DFT results

## monoclinic Y<sub>3</sub>GaS<sub>2</sub> (C2/m), temperature: 300
DFT-r2SCAN results
share of the heat-carrying phonons' scattering that is by four-phonon collisions at 300 K by the Boltzmann equation in r2SCAN: 4.2 %
free path beyond which half of the heat is carried at 300 K by the Boltzmann equation in r2SCAN: 55.9 nm
rise in the lattice thermal conductivity in r2SCAN at 300 K with one isotope of each element: 0.5 %

## orthorhombic BaPd<sub>3</sub>As (Imma)
DFT-r2SCAN results
bulk modulus: 88 GPa

## hexagonal Tl<sub>3</sub>TaO<sub>4</sub> (P6<sub>3</sub>/m)
r2SCANh, of the electrons alone, at long wavelengths results
birefringence: 0.116
refractive index: 1.987

## cubic In<sub>2</sub>V<sub>2</sub>O<sub>7</sub> (Fd-3m)
r2SCAN+U results
volume: 10.8 Å³/atom

## tetragonal Ca<sub>5</sub>Sn<sub>3</sub>O (I4/mcm)
DFT-r2SCAN results
remark: the magnetic order is undecided
magnetic moment: 0.05 μB/atom

## tetragonal Zr<sub>2</sub>AgCd (P4mm)
DFT-r2SCAN results
resistivity at 300 K of a square wire 8 nm wide in r2SCAN: 39.4 μΩ cm

## Ni2TiAl (Fm-3m)
DFT-r2SCAN results
shear modulus: 71 GPa
Young's modulus: 189 GPa
experimental value: Ni2TiAl (phase not stated): Young's modulus 262.3 GPa (reaction phase in brazed joint, nanoindentation)

## orthorhombic Sr<sub>2</sub>HfO<sub>4</sub> (Pbam)
DFT-r2SCAN results
formation energy: -3.41 eV/atom

## Sc2S3 (Fddd), gap: G0W0, wavelength: 589, thickness: 500
r2SCAN with independent particles and G0W0's gap, at long wavelengths results
long-wave refractive index by independent particles: 2.52
long-wave birefringence by independent particles: 0.013

## B1 hafnium nitride
r2SCAN, from the optical spectrum results
plasma energy of the free electrons: 9.33 eV
experimental value: HfN (Fm-3m): plasma energy 8.01 eV (film, 295 K, Drude-Lorentz fit to published optical spectra)

## (001) monoclinic Hf<sub>2</sub>ZrO surface (Cc)
DFT-r2SCAN results
surface energy: 2.00 J/m2

## tetragonal gadolinium molybdate (Gd<sub>2</sub>Mo<sub>3</sub>O<sub>12</sub>) (P-42<sub>1</sub>m)
DFT-r2SCAN results
largest longitudinal piezoelectric strain coefficient: 2.0 pC/N
largest longitudinal piezoelectric stress coefficient: 0.10 C/m²
largest transverse coefficient e31,f of a clamped film: 0.16 C/m²
hydrostatic piezoelectric coefficient: 0.0 pC/N
largest piezoelectric shear coefficient: 5.2 pC/N

## (0001) trigonal Y<sub>2</sub>CH surface (P3m1)
DFT-r2SCAN results
surface energy: 0.57 J/m2

## tetragonal RbCd<sub>4</sub>P<sub>3</sub> (P4/mmm)
r2SCAN+rVV10 results
formation energy: -0.26 eV/atom

## tetragonal ZrGeTe (P4/nmm)
r2SCAN+D4 results
formation energy: -0.91 eV/atom

## orthorhombic Na<sub>2</sub>Ga<sub>2</sub>GeS<sub>6</sub> (Fdd2)
AMSET without the carriers' screening of phonons (r2SCAN's bands fitted to HSE06's, with spin-orbit coupling) results
mobility of electrons at 600 K by AMSET: 8 cm²/(V s)
peak power factor with electrons at 600 K by AMSET: 1.1 μW/(cm K²)
Seebeck coefficient with 10¹⁹ electrons per cm³ at 600 K by AMSET: -282 μV/K
peak figure of merit with electrons at 600 K for an assumed lattice: 0.07
mobility of electrons at 600 K by AMSET along the second-best axis: 9 cm²/(V s)
rate at which polar phonons scatter electrons in the pure crystal at 600 K: 285.7 per ps